AlBSb₂ (R3m), neutral B monovacancy, 28 atoms/cell by DFT-r2SCAN -> mean outward displacement of first-shell atoms from the defect site -0.193 Å, max. displacement of host atoms 1.583 Å
SnSi3 (P3m1), (11-20) surface, 10.0 Å film, hydrogen-capped by DFT-PBEsol -> E_surf with the bulk solid and H₂ molecules as reference states 0.118 J m⁻²
tetragonal zircon BiVO4 (I41/amd), (110) surface, 5.2 Å film by DFT-PBE -> valence band maximum below the vacuum level 7.7 eV
gallium aluminum arsenide (Ga₂AlAs₃) (Imm2), (100)-oriented surface, 6.0 Å thick layer by DFT-PBEsol -> mean distance to the closest neighbouring atom 2.455 Å, film thickness (nucleus to nucleus) 4.507 Å, minimum interatomic distance 2.441 Å
HfSSe₄Te₃Zr₃, 2D sheet by PET-OMAD-S (machine-learned potential) (remark: doubtful: the cell and its end members may not have kept one structure) -> enthalpy of mixing from the two-dimensional end members Hf₄Se₄Te₃S and Zr₄Se₄Te₃S of the same structure type -0.190 meV/atom
Ru₂CoNi intermetallic (Pmmm), (110)-oriented surface, 6.3 Å thick layer by DFT-PBEsol -> mean distance to the closest neighbouring atom 2.501 Å, film thickness (nucleus to nucleus) 4.104 Å, minimum interatomic distance 2.464 Å
BrClTi (P4/nmm), (100)-oriented surface, 11.0 Å thick layer by WC -> largest on-site spin moment 2.231 Bohr magnetons
tantalum niobium vanadium carbide (Ta₃Nb₄VC₈) (Cm) by DFT-r2SCAN -> C–neighbour distance averaged over the 6 closest atoms 2.254 Å
T2-MgAl2C2 (P-3m1), (10-11) surface, 7.9 Å film by PBEsol+D3 -> valence band maximum below the vacuum level 3.6 eV
MgZnBr3Cl (P-1) by PBE+D3(BJ) -> electron band mass 0.38 m₀
Ruddlesden-Popper Ba2PbO4 (I4/mmm) by DFT-PBE -> V/N 18 Å3/atom; vs expt.: volume = 17.53 Å³/atom (diffraction)
beryllium magnesium oxide (BeMgO₂) (P3m1) by MACE-MPA-0+D3(BJ) (machine-learned potential) -> V/N 9 Å3/atom
InGa3Al2N6 (P3m1), O substituting for N (next to 4 Al), 1 in 18 by DFT-PBE -> theoretical gap between the highest occupied and lowest unoccupied levels 0.000 eV
magnesium zinc cadmium oxide (Mg₂ZnCd₃O₆) (Cm) by SevenNet-l3i5 (machine-learned potential) -> bulk modulus K 106 GPa
hafnium molybdenum phosphide (HfMoP₂) (Imm2), (010)-oriented surface, 5.1 Å thick layer by DFT-PBEsol -> E_vac − E_F 4.4 eV
GaInSeTe (Cm) by r²SCAN+D3(BJ) -> electron band mass 0.15 m₀